Calculated properties

At the HSEsol level, TiVIr6 (P-6m2) (at 10 GPa) shows an average volume per atom of 13 Å³ per atom. At the PBEsol level, AlWTiC (P-6m2) (+1% uniaxial deformation along [1-100]) shows an average volume per atom of 13 Å³ per atom. At the PBEsol level, In4PAsSb2 (Fmm2) shows an average volume per atom of 31 Å³ per atom. At the TM level, InAl5P2As4 (P3m1) (-1% uniaxial deformation along [1-100]) shows an average volume per atom of 23 Å³ per atom. According to PBEsol, In2O3 (C2/m) ((001) plane strained biaxially by -1.5%) has an average volume per atom of 12 Å³ per atom. In the lab, unstrained In2O3 (R-3c) shows a volume of 12.61 Å³/atom (diffraction). At the optB88-vdW level, HgMgCd4Se4Te2 (Pmm2) (at 3 GPa) shows an average volume per atom of 30 Å³ per atom. According to LDA, CdSnGePAs (P1) has an average volume per atom of 23 Å³ per atom. At the LDA level, Ti2PSn (P63/mmc) shows an average volume per atom of 17 Å³ per atom.